{"formula": "2H-WSe2", "sg": "P63/mmc, hexagonal", "case": "(0001) in-plane biaxial strain of +4.5%, no out-of-plane cell relaxation", "xc": "PBE", "calculated band gap [eV]": 0.63, "measured": "unstrained WSe2 (2H, P63/mmc): band gap 1.3 eV (time-resolved ARPES)"}